Calculated properties

Crystal, Symmetry, Case, Method, Result, expt.
scheelite-type calcium molybdenum oxide, -, -, B1WC, calculated widest gap near the Fermi level 4.980 eV; calculated gap between filled and empty levels 4.980 eV, "band gap = 3.79 eV (tetragonal scheelite, powder, UV-vis diffuse reflectance)"
tetragonal PdCuIn4, I422, "(100) surface plane, thickness t = 13.2 Å", HSE06, calculated band gap 0.00 eV, -
tetragonal YTi2Rh2, I4/mmm, -, r2SCAN+SOC, density of states within about 0.4 eV of the Fermi level 0.869 states/eV per atom, -
monoclinic InSb3SeSTe4, Pm, -, HSE06+D3, volume 30.2 Å³ per atom, -